Relaxed structures from a DFT study of interstitial Ta in Si (Fd-3m)

They can include metastable forms, forms that only their symmetry keeps from distorting, and reference structures, such as a clean host or a free molecule. Many lattices were held, and may come from another functional.

A supercell with the defect (64 Si and 1 Ta atoms, charge +2, net moment 3 μB), relaxed in r2SCAN:
65
Lattice="0 0 10.8796 0 -10.8796 0 10.8796 0 0" pbc="T T T"
Si 6.115 -10.216 0.696
Si 3.407 -7.464 0.696
Si 0.697 -4.754 0.696
Si 6.106 -4.745 0.665
Si 3.416 -2.055 0.665
Si 8.825 -2.047 0.696
Si 0.758 -10.277 0.756
Si 8.764 -7.403 0.756
Si 4.759 -8.838 2.039
Si 2.047 -6.111 2.048
Si 4.759 -3.399 2.048
Si 10.199 -3.399 2.039
Si 7.472 -0.686 2.048
Si 10.199 -8.838 2.102
Si 7.418 -6.058 2.102
Si 2.1 -0.74 2.102
Si 3.416 -10.185 3.414
Si 8.825 -10.216 3.406
Si 0.697 -7.464 3.406
Si 6.106 -7.495 3.414
Si 3.403 -4.758 3.401
Si 8.856 -4.745 3.414
Si 0.666 -2.055 3.414
Si 6.119 -2.042 3.401
Si 2.037 -8.838 4.761
Si 7.482 -8.838 4.761
Si 4.759 -6.112 4.761
Si 10.199 -6.121 4.761
Si 2.047 -3.399 4.761
Si 7.472 -3.399 4.761
Si 4.759 -0.686 4.761
Si 10.199 -0.676 4.761
Si 0.697 -10.216 6.113
Si 6.106 -10.185 6.104
Si 3.416 -7.495 6.105
Si 8.825 -7.464 6.113
Si 6.119 -4.758 6.117
Si 0.666 -4.745 6.104
Si 8.856 -2.055 6.105
Si 3.403 -2.042 6.117
Si 10.199 -8.838 7.42
Si 2.1 -6.057 7.42
Si 7.418 -0.74 7.42
Si 4.759 -8.838 7.483
Si 7.472 -6.111 7.474
Si 4.759 -3.399 7.474
Si 10.199 -3.399 7.483
Si 2.047 -0.686 7.474
Si 8.764 -10.276 8.762
Si 3.408 -10.216 8.823
Si 6.115 -7.464 8.823
Si 0.758 -7.404 8.762
Si 8.825 -4.754 8.823
Si 0.698 -2.047 8.823
Si 3.416 -4.745 8.854
Si 6.106 -2.055 8.854
Si 2.1 -8.838 10.201
Si 7.418 -8.839 10.201
Ta 10.2 -8.839 10.2
Si 4.759 -6.121 10.201
Si 10.199 -6.058 10.201
Si 2.037 -3.398 10.201
Si 7.482 -3.399 10.201
Si 4.759 -0.676 10.201
Si 10.199 -0.74 10.201

A supercell with the defect (216 Si and 1 Ta atoms, charge +2, net moment 3 μB), relaxed in r2SCAN:
217
Lattice="0 0 16.3194 0 -16.3194 0 16.3194 0 0" pbc="T T T"
Si 11.547 -15.657 0.699
Si 6.125 -15.64 0.68
Si 3.414 -12.9 0.699
Si 8.835 -12.919 0.681
Si 0.698 -10.187 0.699
Si 6.124 -10.195 0.684
Si 11.539 -10.178 0.664
Si 3.405 -7.476 0.684
Si 8.836 -7.476 0.679
Si 14.279 -7.475 0.681
Si 0.681 -4.764 0.68
Si 6.124 -4.764 0.678
Si 11.555 -4.764 0.684
Si 3.421 -2.061 0.661
Si 14.261 -2.054 0.699
Si 8.836 -2.045 0.683
Si 0.757 -15.716 0.756
Si 14.202 -12.842 0.758
Si 4.772 -14.278 2.042
Si 10.188 -14.279 2.043
Si 7.48 -11.557 2.043
Si 4.763 -8.836 2.042
Si 10.19 -8.83 2.047
Si 15.639 -8.827 2.043
Si 2.042 -6.119 2.042
Si 7.479 -6.119 2.043
Si 12.917 -6.12 2.043
Si 4.769 -3.409 2.046
Si 10.197 -3.402 2.042
Si 15.638 -3.412 2.042
Si 7.479 -0.681 2.042
Si 15.639 -14.278 2.104
Si 2.05 -11.549 2.051
Si 12.855 -11.495 2.105
Si 2.105 -0.745 2.103
Si 12.909 -0.689 2.051
Si 14.261 -15.657 3.413
Si 3.419 -15.622 3.419
Si 8.836 -15.643 3.404
Si 0.698 -12.901 3.413
Si 6.124 -12.916 3.405
Si 11.539 -12.936 3.421
Si 3.409 -10.191 3.408
Si 8.837 -10.198 3.402
Si 14.296 -10.178 3.421
Si 0.684 -7.476 3.404
Si 6.121 -7.478 3.402
Si 11.558 -7.476 3.402
Si 3.402 -4.763 3.401
Si 8.839 -4.761 3.402
Si 14.276 -4.764 3.404
Si 0.663 -2.059 3.419
Si 6.123 -2.041 3.401
Si 11.552 -2.048 3.408
Si 2.041 -14.278 4.771
Si 7.48 -14.279 4.762
Si 12.917 -14.279 4.772
Si 4.763 -11.557 4.763
Si 10.19 -11.553 4.77
Si 15.639 -11.557 4.772
Si 2.041 -8.836 4.763
Si 7.479 -8.837 4.763
Si 12.913 -8.83 4.77
Si 4.761 -6.12 4.762
Si 10.197 -6.118 4.763
Si 15.639 -6.119 4.762
Si 2.046 -3.408 4.768
Si 7.48 -3.401 4.762
Si 12.918 -3.402 4.763
Si 4.768 -0.685 4.768
Si 10.197 -0.681 4.763
Si 15.638 -0.681 4.771
Si 0.68 -15.64 6.124
Si 6.124 -15.639 6.123
Si 11.556 -15.643 6.124
Si 3.405 -12.916 6.123
Si 8.836 -12.921 6.124
Si 14.279 -12.919 6.125
Si 0.684 -10.195 6.124
Si 6.121 -10.198 6.121
Si 11.558 -10.198 6.123
Si 3.402 -7.479 6.121
Si 8.839 -7.479 6.121
Si 14.281 -7.476 6.124
Si 0.679 -4.763 6.123
Si 6.121 -4.76 6.12
Si 11.558 -4.761 6.121
Si 3.402 -2.042 6.122
Si 8.839 -2.042 6.121
Si 14.276 -2.045 6.123
Si 4.762 -14.279 7.48
Si 10.197 -14.279 7.48
Si 15.639 -14.279 7.48
Si 2.042 -11.558 7.48
Si 7.479 -11.556 7.48
Si 12.917 -11.557 7.48
Si 4.761 -8.837 7.48
Si 10.197 -8.837 7.481
Si 15.639 -8.837 7.48
Si 2.043 -6.12 7.48
Si 7.479 -6.119 7.48
Si 12.917 -6.119 7.48
Si 4.762 -3.402 7.48
Si 10.198 -3.401 7.479
Si 15.639 -3.402 7.48
Si 2.042 -0.682 7.479
Si 7.48 -0.682 7.48
Si 12.918 -0.682 7.48
Si 3.405 -15.644 8.835
Si 8.837 -15.639 8.836
Si 14.28 -15.64 8.835
Si 0.681 -12.92 8.835
Si 6.124 -12.921 8.836
Si 11.555 -12.916 8.836
Si 3.402 -10.199 8.837
Si 8.839 -10.198 8.839
Si 14.276 -10.195 8.836
Si 0.679 -7.477 8.836
Si 6.121 -7.48 8.839
Si 11.558 -7.478 8.839
Si 3.402 -4.762 8.838
Si 8.84 -4.761 8.839
Si 14.282 -4.764 8.836
Si 0.685 -2.045 8.835
Si 6.122 -2.042 8.838
Si 11.559 -2.041 8.837
Si 2.042 -14.281 10.187
Si 7.48 -14.279 10.198
Si 12.917 -14.278 10.188
Si 4.769 -11.554 10.191
Si 10.197 -11.557 10.197
Si 15.638 -11.557 10.188
Si 2.046 -8.831 10.191
Si 7.48 -8.838 10.198
Si 12.918 -8.836 10.197
Si 4.762 -6.119 10.198
Si 10.198 -6.12 10.198
Si 15.639 -6.12 10.198
Si 2.042 -3.403 10.196
Si 7.479 -3.402 10.198
Si 12.914 -3.409 10.191
Si 4.763 -0.681 10.196
Si 10.191 -0.686 10.191
Si 15.641 -0.682 10.187
Si 0.699 -15.658 11.546
Si 11.541 -15.622 11.54
Si 3.421 -12.938 11.539
Si 14.261 -12.901 11.546
Si 0.663 -10.181 11.54
Si 14.298 -2.061 11.539
Si 6.125 -15.644 11.555
Si 8.836 -12.916 11.555
Si 6.123 -10.199 11.558
Si 11.552 -10.191 11.551
Si 3.402 -7.478 11.558
Si 8.839 -7.479 11.558
Si 14.276 -7.476 11.555
Si 0.685 -4.765 11.555
Si 6.122 -4.762 11.557
Si 11.559 -4.763 11.558
Si 3.409 -2.049 11.55
Si 8.838 -2.042 11.558
Si 4.772 -14.281 12.918
Si 10.188 -14.278 12.918
Si 15.638 -14.278 12.853
Si 7.479 -11.558 12.918
Si 2.105 -11.497 12.855
Si 12.909 -11.549 12.91
Si 4.768 -8.831 12.914
Si 10.197 -8.836 12.919
Si 15.638 -8.828 12.919
Si 2.042 -6.121 12.918
Si 7.48 -6.12 12.917
Si 12.918 -6.119 12.918
Si 4.763 -3.403 12.918
Si 10.191 -3.408 12.914
Si 15.641 -3.412 12.918
Si 2.051 -0.69 12.909
Si 7.481 -0.682 12.918
Si 12.857 -0.745 12.855
Si 14.203 -15.716 14.203
Si 0.757 -12.843 14.203
Si 3.413 -15.658 14.261
Si 8.836 -15.64 14.279
Si 6.125 -12.919 14.279
Si 11.547 -12.901 14.262
Si 3.419 -10.18 14.297
Si 8.836 -10.195 14.276
Si 14.261 -10.187 14.262
Si 0.68 -7.476 14.279
Si 6.124 -7.477 14.28
Si 11.556 -7.476 14.276
Si 3.405 -4.765 14.275
Si 8.837 -4.763 14.28
Si 14.28 -4.764 14.279
Si 0.699 -2.053 14.261
Si 11.541 -2.059 14.297
Si 6.125 -2.045 14.275
Si 2.107 -14.278 15.641
Si 7.48 -14.279 15.64
Si 12.856 -14.279 15.64
Ta 15.639 -14.279 15.64
Si 4.772 -11.557 15.641
Si 10.188 -11.557 15.64
Si 15.639 -11.496 15.641
Si 2.041 -8.828 15.641
Si 7.48 -8.837 15.64
Si 12.917 -8.827 15.64
Si 4.762 -6.12 15.64
Si 10.197 -6.119 15.64
Si 15.639 -6.12 15.64
Si 2.042 -3.412 15.638
Si 7.48 -3.402 15.64
Si 12.917 -3.412 15.641
Si 4.772 -0.682 15.638
Si 10.188 -0.681 15.641
Si 15.638 -0.746 15.641

A supercell with the defect (64 Si and 1 Ta atoms, charge +2, net moment 3 μB), relaxed in HSE06 with r2SCAN's correction to the forces for the k-mesh:
65
Lattice="0 0 10.8634 0 -10.8634 0 10.8634 0 0" pbc="T T T"
Si 6.106 -10.201 0.695
Si 3.402 -7.453 0.695
Si 0.697 -4.748 0.695
Si 6.097 -4.738 0.663
Si 3.411 -2.052 0.664
Si 8.812 -2.043 0.695
Si 0.759 -10.264 0.756
Si 8.749 -7.39 0.757
Si 4.752 -8.825 2.035
Si 2.043 -6.102 2.045
Si 4.752 -3.393 2.045
Si 10.184 -3.393 2.035
Si 7.461 -0.684 2.045
Si 10.184 -8.825 2.097
Si 7.404 -6.045 2.102
Si 2.099 -0.74 2.103
Si 3.412 -10.17 3.41
Si 8.812 -10.201 3.4
Si 0.697 -7.453 3.4
Si 6.097 -7.485 3.409
Si 3.399 -4.751 3.396
Si 8.843 -4.738 3.41
Si 0.665 -2.053 3.41
Si 6.11 -2.04 3.396
Si 2.033 -8.825 4.755
Si 7.471 -8.825 4.754
Si 4.752 -6.103 4.754
Si 10.184 -6.112 4.754
Si 2.043 -3.393 4.754
Si 7.461 -3.393 4.754
Si 4.752 -0.684 4.754
Si 10.184 -0.675 4.754
Si 0.697 -10.202 6.104
Si 6.097 -10.17 6.095
Si 3.411 -7.484 6.095
Si 8.812 -7.453 6.104
Si 6.11 -4.751 6.108
Si 0.665 -4.738 6.095
Si 8.843 -2.052 6.095
Si 3.399 -2.04 6.108
Si 10.185 -8.826 7.412
Si 2.099 -6.045 7.407
Si 7.404 -0.74 7.407
Si 4.752 -8.825 7.473
Si 7.461 -6.102 7.463
Si 4.752 -3.393 7.464
Si 10.184 -3.393 7.473
Si 2.043 -0.685 7.463
Si 8.75 -10.264 8.747
Si 0.759 -7.392 8.747
Si 3.402 -10.202 8.809
Si 6.106 -7.453 8.81
Si 3.412 -4.738 8.842
Si 8.812 -4.748 8.809
Si 6.097 -2.053 8.841
Si 0.697 -2.043 8.809
Si 2.095 -8.826 10.185
Si 7.409 -8.825 10.186
Ta 10.185 -8.826 10.185
Si 4.752 -6.112 10.186
Si 10.184 -6.05 10.186
Si 2.033 -3.393 10.186
Si 7.471 -3.393 10.186
Si 4.752 -0.675 10.186
Si 10.185 -0.736 10.185

A supercell with the defect (64 Si and 1 Ta atoms, charge +2, net moment 3 μB), relaxed in PBEsol with r2SCAN's correction to the forces for the k-mesh:
65
Lattice="0 0 10.8716 0 -10.8716 0 10.8716 0 0" pbc="T T T"
Si 6.114 -10.208 0.694
Si 3.4 -7.458 0.696
Si 0.696 -4.755 0.694
Si 6.102 -4.742 0.659
Si 3.417 -2.057 0.657
Si 8.817 -2.041 0.696
Si 0.761 -10.273 0.762
Si 8.758 -7.398 0.755
Si 4.756 -8.832 2.033
Si 2.045 -6.105 2.049
Si 4.757 -3.398 2.047
Si 10.192 -3.396 2.033
Si 7.465 -0.685 2.049
Si 10.194 -8.834 2.091
Si 7.409 -6.049 2.105
Si 2.108 -0.748 2.103
Si 3.414 -10.174 3.412
Si 8.82 -10.208 3.399
Si 0.696 -7.46 3.399
Si 6.102 -7.495 3.411
Si 3.401 -4.754 3.4
Si 8.854 -4.742 3.411
Si 0.663 -2.054 3.411
Si 6.114 -2.041 3.4
Si 2.031 -8.833 4.757
Si 7.481 -8.832 4.758
Si 4.757 -6.107 4.756
Si 10.192 -6.121 4.758
Si 2.046 -3.395 4.759
Si 7.467 -3.398 4.756
Si 4.755 -0.686 4.759
Si 10.192 -0.671 4.757
Si 0.692 -10.204 6.115
Si 6.102 -10.174 6.1
Si 3.417 -7.496 6.096
Si 8.817 -7.458 6.113
Si 6.114 -4.754 6.113
Si 0.663 -4.742 6.1
Si 8.856 -2.057 6.096
Si 3.397 -2.038 6.116
Si 10.186 -8.827 7.426
Si 2.108 -6.051 7.406
Si 7.411 -0.748 7.406
Si 4.757 -8.833 7.483
Si 7.464 -6.105 7.468
Si 4.755 -3.395 7.467
Si 10.193 -3.397 7.482
Si 2.042 -0.682 7.471
Si 8.751 -10.272 8.752
Si 3.398 -10.204 8.821
Si 6.114 -7.46 8.817
Si 0.761 -7.391 8.752
Si 8.82 -4.755 8.817
Si 0.692 -2.039 8.821
Si 3.414 -4.742 8.851
Si 6.102 -2.054 8.851
Si 2.087 -8.827 10.198
Si 7.422 -8.834 10.191
Ta 10.195 -8.835 10.19
Si 4.756 -6.121 10.194
Si 10.194 -6.062 10.191
Si 2.031 -3.396 10.193
Si 7.48 -3.396 10.193
Si 4.756 -0.671 10.193
Si 10.186 -0.727 10.198
